Computed values

1. V2RuCoSi2 [R-3m], biaxial ε_∥ = -1%, (0001) plane: PBEsol atomic volume 14.1 Å3/atom
2. Cd4SnS3Te2 [I4mm]: PBE atomic volume 25.3 Å3/atom
3. InScO3 [R32]: vdW-DF-cx electron band mass 0.34 mₑ
4. VW2 [Fmmm], biaxial ε_∥ = -1.6%, (001) plane: LDA+SOC N(E) within ~0.2 eV of E_F 0.511 states/eV per atom, mean carrier speed at the Fermi energy 6.613 10⁵ m/s
5. Ni3Pd3Sn2 [Pmm2]: PET-OMat-S (machine-learned potential) E_f -0.28 eV/atom
6. AlB5Sb6 [Amm2]: r²SCAN+rVV10 (remark: doubtful: it includes the strain energy of another functional's geometry) E_f 0.85 eV/atom
7. ordered In1.5Ga0.5O3 [R3]: PET-MAD-S 1.6+D3(BJ) (machine-learned potential) atomic volume 11.8 Å3/atom
8. Al2S3 [R-3c], biaxial ε_∥ = +2%, (0001) plane: PBE strain component in the direction normal to (0001) -1.133 %
9. BaSb2 [Pa-3]: PBE ρ 4.497 g cm⁻³, mean nearest-neighbor separation 2.966 Å, cell length a 8.255 Å, minimum nearest-neighbour distance for Ba 3.527 Å
10. MnCo3 [P-6m2]: WC N(E) within ~0.2 eV of E_F 1.339 states/eV per atom, mean carrier speed at the Fermi energy 2.658 10⁵ m/s, near-E_F spin polarization -20.23 %, maximum site-projected spin moment 1.671 μ_B; vs expt.: Co0.75Mn0.25 (alloy, Fm-3m): ordered moment = 0.6 μB (for Co, average moment)
11. dhcp Al [P63/mmc], initially P63/mmc: LDA bulk modulus K 83 GPa; vs expt.: Al (Fm-3m): bulk modulus = 75.5 GPa (293 K, 99.99% purity)
12. MoSeS [P-6m2]: PBE+D3(BJ) hole effective mass m_h* harmonically averaged over directions 0.876 mₑ
13. In2BAlN4 [Pm]: PBE electron band mass 0.14 mₑ
14. NbC [P-6m2], keeping the NbN lattice: PBE N(E) within ~0.2 eV of E_F 0.739 states/eV per atom, mean carrier speed at the Fermi energy 4.014 10⁵ m/s, isotropically averaged Drude plasma energy 5.726 eV, ab-plane unscreened plasma frequency 5.754 eV, intraband plasma frequency ω_p (E ∥ c) 5.669 eV, ρ_0λ averaged over transport directions 6.834 10⁻¹⁶ Ω m²
15. WReS4 [P-6m2], at 4.5 GPa: rev-vdW-DF2 N(E) within ~0.2 eV of E_F 0.528 states/eV per atom, maximum site-projected spin moment 0.000 μ_B
16. FeI2, sheet, +0.5% biaxial strain in its plane: HSE06 (remark: not the ground state) magnetic moment per atom 1.33 μ_B/atom
17. Li2FeTe2 [P-4m2], biaxially strained by +1% in the (001) plane, cell otherwise fixed: PBEsol (remark: not the ground state) magnetic moment per atom 0.79 μ_B/atom
18. Zr2WTiSi4 [Pm]: SevenNet-l3i5 (machine-learned potential) E_f -0.68 eV/atom
19. ordered In0.25Ga0.75Sb [P3m1]: r²SCAN atomic volume 30.5 Å3/atom
20. ordered ZnSe0.5Te0.5 [R3m], -1% uniaxial deformation along [0001]: PBEsol mean transverse normal strain 0.252 %
21. BaAl2SnO6 [I-42m]: revPBE calculated band-gap energy 0.89 eV
22. ordered In0.375Ga0.625Te0.125Se0.875 [Cm]: PBE+D3(BJ) calculated band-gap energy 0.48 eV
23. ordered Ba0.5Ca0.5MnO3 [Fm-3m]: PBE (remark: not the ground state) atomic volume 11.6 Å3/atom
24. ordered Sn0.3Ge0.4Si0.3 [Cm]: GFN1-xTB (tight binding) bulk modulus K 64 GPa